When KZnSb(11-20) [P-6m2] (t_film = 9.0 Å) is calculated with DFT-LDA, the specific surface energy is 0.57 J/m². We ran HSEsol on TaRuAu(110) [I4mm] (t_film = 11.7 Å) (remark: doubtful: it includes the strain energy of another functional's geometry) and found that its specific surface energy is 2.43 J/m². We ran DFT (r2SCAN) on Pt4In7Fe [Immm] (close pair) and found that its minimum Fe–Fe separation is 3.188 Å. When BiAlO3 [Pcca] is calculated with MACE-MPA-0 (machine-learned potential), the formation energy is -2.26 eV/atom. When AlB3PSbAs2 [Cm] is calculated with optPBE-vdW, the theoretical bandgap is 0.00 eV. We ran HSE06+D3(BJ) on a neutral Li interstitial in Ta2Pt2Se5Te3 [P3m1] (36-atom cell) and found that its density of states within about 0.4 eV of the Fermi energy is 0.316 states/eV per atom. We ran DFT (r2SCAN) on Ba3Sr3ZrO8 [C2/m] and found that its me* is 0.63 mₑ. We ran DFT (PBEsol) on Sc2HfIr3(110) [P4/mmm] (t_film = 6.6 Å) and found that its specific surface energy is 2.05 J/m². We ran r2SCAN+D3(BJ)+SOC on the (100) surface of BaCaSb [P4/nmm] (12.3 Å film) and found that its density of states within about 0.2 eV of the Fermi energy is 0.973 states/eV per atom. When InBi [Pmmn] is calculated with PET-OMat-S (machine-learned potential), the average volume per atom is 30.4 Å3/atom. In experiments on InBi (P4/nmm), the volume is 29.88 Å³/atom (diffraction). We ran DFT (r2SCAN) on a Hf_Ni center in Ni (1-in-27 replacement) and found that its density of states within about 0.4 eV of the Fermi energy is 1.139 states/eV per atom, its spin polarisation near the Fermi level is -71.52 % and its max. atomic spin moment ms is 0.849 μB. When Se [Pm-3m] is calculated with WC, the density of states within about 0.2 eV of the Fermi energy is 0.486 states/eV per atom and the mean Fermi speed is 16.18 10⁵ m/s. When a neutral As_S center (site 4 of 4) in CuPbAsS3 [Pmn2_1] (calculated in a cell of 24 atoms) is calculated with SCAN+rVV10, the net magnetic moment of the simulation cell (spin only) is 0.942 μB and the max. atomic spin moment ms is 0.184 μB. We ran mBJ on Li4ZrTiO6 [C2] and found that its me* is 1.44 mₑ. We ran DFT (PBEsol) on a neutral Sn_S center (3-fold site) in a sheet of Sn2S3 (calculated in a cell of 30 atoms) (remark: doubtful) and found that its theoretical largest gap near EF is 0.456 eV. When Na2Li2SnO4 [P-1] is calculated with hybrid DFT (HSE06), the theoretical bandgap is 3.86 eV. When Ti2InN MAX phase(11-20) (t_film = 6.1 Å) is calculated with DFT (PBEsol), the density of states within about 0.2 eV of the Fermi energy is 0.640 states/eV per atom. When a 2D sheet of InSb3S6 [P2_1/m] (1 ML) is calculated with PET-OMAD-S+D3(BJ) (machine-learned potential), the energy of cleavage is 0.91 J/m². When a neutral V_Ge center in a sheet of GeS (calculated in a cell of 32 atoms) is calculated with DFT (PBEsol), the net magnetic moment of the simulation cell (spin only) is 2 μB and the max. atomic spin moment ms is 0.223 μB. When MgCdZn3Te5(010) [Cm] (t_film = 6.6 Å) is calculated with hybrid DFT (HSE06), the theoretical bandgap is 2.54 eV. We ran OFR2 on Sc3Zr [C2/m] and found that its density of states within about 0.4 eV of the Fermi energy is 1.578 states/eV per atom. We ran hybrid DFT (HSE06) on a slab cut parallel to the (11-20) plane of PtAu3 (~7 Å thick ({110} of the parent cubic lattice), outermost Au replaced by Ni) and found that its density of states within about 0.2 eV of the Fermi energy is 0.304 states/eV per atom, its spin polarisation near the Fermi level is -2.10 % and its max. atomic spin moment ms is 1.086 μB. We ran MACE-MPA-0 (machine-learned potential) on Ca4PBr5 [C2/m] and found that its frequency of the lowest Γ-point optical mode (negative values denote imaginary frequencies) is 44.34 cm⁻¹. We ran DFT-LDA on a neutral In vacancy (site 2 of 2) in YIn3Te4 [R-3m] (32-atom cell, from the pure elements) (remark: doubtful: it includes the strain energy of another functional's geometry) and found that its E_form is 0.38 eV.